Simulation summary

## Cl5GaNa4 [C2/m]
r2SCAN results
calculated smallest direct gap: 4.235 eV

## TlYZn2 [Cmcm]
r2SCAN results
formation energy: -0.33 eV per atom

## Cu7Ni5 [Cmmm]
BEEF-vdW results
remark: doubtful: it includes the strain energy of another functional's geometry
formation energy: 0.05 eV per atom

## MgGeAs2 [I-42d], at 2 GPa
r2SCAN results
hole mass (harmonic mean over directions): 0.208 m_e

## C4LuMn4Sc [F222]
r2SCAN results
density of states within about 0.2 eV of the Fermi level: 0.688 states/eV per atom

## Au5Cu [P2/m]
BEEF-vdW results
remark: doubtful: it includes the strain energy of another functional's geometry
formation energy: 0.03 eV per atom

## HgGa2Te2Se2 [P1]
SevenNet-l3i5 (machine-learned potential) results
remark: without LO-TO splitting
highest zone-center phonon frequency: 222 cm⁻¹

## AsMnTi [P-62m]
r2SCAN results
remark: doubtful
net magnetic moment: 0.76 μB per atom

## BC3Nb3 [Imm2]
HSE06 results
volume: 10.4 Å³ per atom

## Co2GeLa2 [R-3m]
LDA results
volume: 22.8 Å³ per atom

## La2NAs [P4/nmm]
SevenNet-0 (machine-learned potential) results
lowest optical phonon at the zone centre (negative if imaginary): -41.35 cm⁻¹

## Ir2NiSn [P4/mmm]
AM05 results
density of states within about 0.2 eV of the Fermi level: 0.864 states/eV per atom
mean Fermi velocity: 3.184 10⁵ m/s

## γ-GaSe [R3m], at 1.5 GPa
HSE06+D3 results
calculated smallest direct gap: 1.823 eV
measured: GaSe (R3m) at ambient pressure: band gap = 2.1 eV (Photoluminescence)

## AsB2Sb [Cm], +3% uniaxial strain along [100], other dimensions held
WC results
hole mass (harmonic mean over directions): 0.271 m_e
energy relative to the unstrained cell: 10.98 meV/atom
uniaxial stress, positive in tension: 7.109 GPa

## Sc5InN6 [P4/mmm], -1% biaxial strain in the (001) plane
PBEsol results
energy relative to the unstrained cell: 3.329 meV/atom
mean in-plane stress, positive in tension: -4.706 GPa

## TaZn7 [Fm-3m], +1.5% uniaxial strain along [111]
HSEsol results
calculated band gap: 0.00 eV

## Co2Ga2HfIr2Mn [P-4m2]
PBEsol results
lattice constant a: 4.185 Å
lattice constant c: 6.155 Å
density: 13.48 g/cm³
mean distance to the nearest neighbour: 2.568 Å

## CdHgPbS4Zn [Cm]
PBEsol results
hole mass (harmonic mean over directions): 1.073 m_e

## Re5V4 [I4/mmm]
PET-OMat-S (machine-learned potential) results
elastic constant C44: 135.2 GPa
Poisson's ratio (Hill average): 0.292
longitudinal speed of sound in a polycrystal: 5.540 km/s
transverse speed of sound in a polycrystal: 3.005 km/s
elastic Debye temperature: 412.1 K

## MoNb2O8 [Cmm2]
DD-RSH-CAM results
calculated smallest direct gap: 3.627 eV

## FeHg5Zr6 [Immm]
r2SCAN results
formation energy: -0.14 eV per atom

## CoGaGe [P4/nmm], +2.4% biaxial strain in the (001) plane, other dimensions held
LDA results
remark: doubtful: the smearing may have much effect on the result
spin polarisation near the Fermi level: 0.81 %
largest spin moment on one atom: 0.287 μB

## Bi4MgO8 [P-1]
r2SCAN+D3(BJ) results
mean electron effective mass: 0.62 electron masses

## K2CaCd2Te4 [C2/m]
PBEsol results
volume: 33.5 Å³ per atom

## InB4AsPSb3 [P1]
PBEsol results
calculated band gap: 0.00 eV

## AlGeLaPt [Cmcm]
r2SCAN results
density of states within about 0.2 eV of the Fermi level: 0.580 states/eV per atom

## Pt2PbGa2 [P63/mmc]
LDA results
density of states within about 0.2 eV of the Fermi level: 0.357 states/eV per atom

## Ca2Cu3Ga [R-3m]
BEEF-vdW results
formation energy: -0.22 eV per atom

## AgFe2Ni4Pt [P4/mmm]
HISS results
calculated band gap: 0.00 eV

## PbZn3S2Se2 [Cmm2]
PBEsol+D3(BJ) results
remark: doubtful: it relaxed to a cell whose proportions differ from the given one's by over 8%
calculated band gap: 0.76 eV

## Ba2BiO6Os [R-3]
LDA results
formation energy: -2.26 eV per atom

## Al2AsBN2 [P3m1]
HSEsol results
density of states within about 0.4 eV of the Fermi level: 0.080 states/eV per atom